{"compound": "Au2InSn7", "space_group": "No. 1", "method": "HSE", "volume [Å³/atom]": 25}
{"compound": "Al3BN2As2", "space_group": "No. 8", "method": "PET-MAD-S 1.6 (machine-learned potential)", "lowest optical phonon at the zone centre (negative if imaginary) [cm⁻¹]": 124.0}
{"compound": "Pt4Ag6LiAu", "space_group": "I4/mmm", "method": "MACE-MPA-0 (machine-learned potential)", "volume [Å³/atom]": 17}
{"compound": "AuSnSb2", "space_group": "Cmmm", "method": "DFT-LDA", "lowest optical phonon at the zone centre (negative if imaginary) [cm⁻¹]": 63.92}
{"compound": "KNaLi2Be4Sb2P2", "space_group": "No. 8", "method": "r²SCAN", "remark": "doubtful", "static permittivity": 13}
{"compound": "LiK2BiI6", "space_group": "No. 146", "method": "GGA-PBEsol", "energy of formation [eV/atom]": -1.2}
{"compound": "Mg2La2Cu2Si3Ge", "space_group": "No. 5", "method": "PET-MAD-S 1.6 (machine-learned potential)", "bulk modulus [GPa]": 75}
{"compound": "NbV5Sn2", "space_group": "No. 115", "method": "HSE", "theoretical band gap [eV]": 0.0}
{"compound": "Hf5TiS6", "space_group": "No. 189", "system": "+2% (0001) biaxial strain, out-of-plane dimension fixed", "method": "HSE", "remark": "without LO-TO splitting", "top optical phonon [cm-1]": 346}
{"compound": "YTi2Mn3", "space_group": "No. 123", "system": "in the unit cell of YTi2Ru3", "method": "GGA-PBEsol", "remark": "doubtful", "net moment [μB/atom]": 0.7}
{"compound": "RbCdIrBr4Cl2", "space_group": "No. 5", "system": "ε_biax = +3.6% in the (100) plane", "method": "r²SCAN", "remark": "without LO-TO splitting", "top optical phonon [cm-1]": 310}
{"compound": "Ba2Ag", "space_group": "No. 139", "method": "HISS", "theoretical band gap [eV]": 0.0}
{"compound": "Be2Al2Si2P5N", "space_group": "P1", "system": "-2.4% uniaxial strain along [100]", "method": "SevenNet-l3i5 (machine-learned potential)", "volume [Å³/atom]": 16}
{"compound": "Ba2PbSrO4", "space_group": "No. 65", "method": "optB88-vdW", "energy of formation [eV/atom]": -2.7}
{"compound": "Cs2PbI2At2", "space_group": "I4/mmm", "system": "at 1.5 GPa", "method": "rev-vdW-DF2", "volume [Å³/atom]": 50}
{"compound": "LaCoO3", "space_group": "R-3c", "method": "PBEsol+U", "theoretical band gap [eV]": 0.8, "experiment": "band gap 0.6 eV (rhombohedral distorted perovskite)"}
{"compound": "BeZnPbTe3", "space_group": "No. 9", "system": "in the unit cell of BeZnCdTe3", "method": "BLYP", "theoretical band gap [eV]": 0.6}
{"compound": "CuAu-ordered Ga2AsP", "system": "periodic 1/1 multilayer", "method": "GGA-PBEsol", "volume [Å³/atom]": 21}
{"compound": "TiSe2Br2", "space_group": "No. 12", "system": "in the unit cell of ZrSe2Br2", "method": "PET-OMAD-S+D3(BJ) (machine-learned potential)", "remark": "without LO-TO splitting", "top optical phonon [cm-1]": 323}
{"compound": "PbGeO4", "space_group": "P21/c", "method": "GGA-PBEsol", "elastic Debye temperature [K]": 451.0}
{"compound": "TaMn4Ru", "space_group": "No. 216", "method": "HSE", "volume [Å³/atom]": 12}
{"compound": "BeCdO2", "space_group": "No. 122", "system": "at a pressure of 1.5 GPa", "method": "GGA-PBEsol", "remark": "without LO-TO splitting", "top optical phonon [cm-1]": 707}
{"compound": "MgCd2Zn3S6", "space_group": "No. 156", "method": "GGA-PBEsol", "static permittivity": 9}
{"compound": "Zr6RhNi", "space_group": "No. 200", "method": "HSE", "energy of formation [eV/atom]": -0.2}
{"compound": "Mo2SSe2Te", "space_group": "R3m", "system": "-1.2% biaxial strain in the (0001) plane", "method": "r2SCAN+D3(BJ)", "energy relative to the unstrained cell [meV/atom]": 4.201, "mean in-plane stress, positive in tension [GPa]": -2.744}
{"compound": "TiBrCl2", "space_group": "No. 1", "method": "PBEsol+DMFT", "theoretical band gap [eV]": 0.3}
{"compound": "HfTeHBr", "space_group": "No. 160", "method": "MACE-MPA-0+D3(BJ) (machine-learned potential)", "volume [Å³/atom]": 20}
{"compound": "CaHgO2", "space_group": "No. 166", "method": "HSE", "theoretical band gap [eV]": 3.9}
{"compound": "HgGa4Sb4Te", "space_group": "No. 160", "method": "r2SCAN+SOC", "remark": "doubtful: it includes the strain energy of another functional's geometry", "energy of formation [eV/atom]": -0.2}
{"compound": "AgCuZnSiSe4", "space_group": "No. 82", "method": "HSE", "volume [Å³/atom]": 23}
{"compound": "CsRbSn2O3", "space_group": "No. 5", "method": "r²SCAN", "volume [Å³/atom]": 25}
{"compound": "Ni3Zn", "space_group": "No. 221", "method": "GGA-PBEsol", "lowest optical phonon at the zone centre (negative if imaginary) [cm⁻¹]": 187.9}